| Crystal | Space group | System | Method | Remark | Magnetic moment [μB/atom] | lab value |
|---|---|---|---|---|---|---|
| CoFe | P21/m | - | TPSS | - | 2.2 | CoFe (CuZn type, Pm-3m): saturation moment per atom 2.35 μB (0 K, ordered state) |
| Rb3K3MnO4 | P63mc | - | PBE+U | - | 0.0 | - |
| K2CrMnF8 | P21/c | - | PBE+U | - | 0.6 | - |
| WReSe4 | P-6m2 | at 0.5 GPa | DFT-LDA | - | 0.0 | - |
| perovskite Mn2SbFeO6 | - | - | r2SCAN meta-GGA | - | 0.5 | Mn2SbFeO6 (ilmenite-type, Fe/Sb disordered, R-3): saturation moment per atom 0.435 μB (ceramic, 10 K, SQUID magnetometry) |
| IrCo3 | P-6m2 | +2% biaxial strain in the (0001) plane | revTPSS | - | 1.4 | - |
| Fe6CuZn5B3 | Cmcm | - | DFT (PBE) | - | 0.5 | - |
| Sr2LaRuO6 | R-3 | - | RPBE | not the ground state | 0.3 | - |